According to PBE, In5AlPSb5 [Cm, No. 8] has a cell volume per atom of 34 Å3/atom.
In the lab, unstrained CuTaN2 (R-3m) shows a volume of 12.38 Å³/atom (293 K, diffraction). At the r²SCAN level, delafossite CuTaN2 [R-3m] (-1.2% biaxial strain in the (0001) plane) shows a cell volume per atom of 12 Å3/atom.